ZrCuGe (P4/nmm)
functional: r2SCAN+SOC
heat of formation: -0.65 eV atom⁻¹

YAu2Ge2 (I4/mmm)
functional: optB88-vdW
lowest q = 0 optical phonon frequency ν_opt (minus sign if imaginary): -37.37 1/cm

CsK₂P (Fm-3m)
functional: PET-MAD-S 1.6 (machine-learned potential)
shear modulus (VRH average): 7.62 GPa
Young's modulus (Voigt–Reuss–Hill average): 20.19 GPa
elastic modulus C11: 26.99 GPa
elastic modulus C12: 15.25 GPa
elastic modulus C44: 9.08 GPa
Poisson's ratio from the Hill-averaged bulk and shear moduli: 0.324

LiBeP (R-3m)
functional: r2SCANh
computed bandgap: 1.86 eV

MgCu₂SbS₄ (I-42m)
functional: LDA
DOS near E_F (about ±0.2 eV): 0.399 states/eV per atom

Rb₂TiF₆ (Fm-3m), keeping the Cs₂TiF₆ lattice
functional: LDA
computed bandgap: 5.22 eV

TaW₂ (Cmme)
functional: HSE03+SOC
computed bandgap: 0.00 eV

In₄As₃P (Cm)
functional: B1WC
computed min. direct gap: 0.593 eV

Sr₆AsN (C2/m), -1% [100] uniaxial strain
functional: CHGNet 0.3.0 (machine-learned potential)
lowest q = 0 optical phonon frequency ν_opt (minus sign if imaginary): 35.26 1/cm

Ca2CdSe3 (Immm)
functional: HISS
computed min. direct gap: 1.454 eV

RhIn₂ (I4/mcm)
functional: optB88-vdW
remark: doubtful
DOS near E_F (about ±0.2 eV): 0.553 states/eV per atom

TiSe₂ (Fd-3m)
functional: GFN1-xTB (tight binding)
atomic volume: 20.9 Å^3/atom
measured: TiSe2 (P-3m1): volume = 21.80 Å³/atom (diffraction)

CGe₄Si (P3m1)
functional: GFN1-xTB (tight binding)
elastic modulus C44: 28.83 GPa
Poisson's ratio from the Hill-averaged bulk and shear moduli: 0.429
theoretical Vickers hardness (H_v, empirical model): 2.015 GPa

Mn₅Cu (Cmmm)
functional: PBEsol
remark: doubtful; without LO-TO splitting
highest-frequency Γ mode without LO–TO splitting: 298 1/cm

In₂GaAsBi₂ (Imm2)
functional: r²SCAN
remark: metallic, and in good metals electrons carry most of the heat; the lattice part leaves out scattering by electrons, so may be too high
lowest q = 0 optical phonon frequency ν_opt (minus sign if imaginary): 26.70 1/cm
isotropic average of the lattice thermal conductivity tensor at room temperature: 4.461 W m-1 K-1
mean phonon thermal conductivity κ_ph at room temperature, excluding phonon-isotope scattering: 4.466 W m-1 K-1

Y₈Ru₂CoNi (P422)
functional: LDA
atomic volume: 22.2 Å^3/atom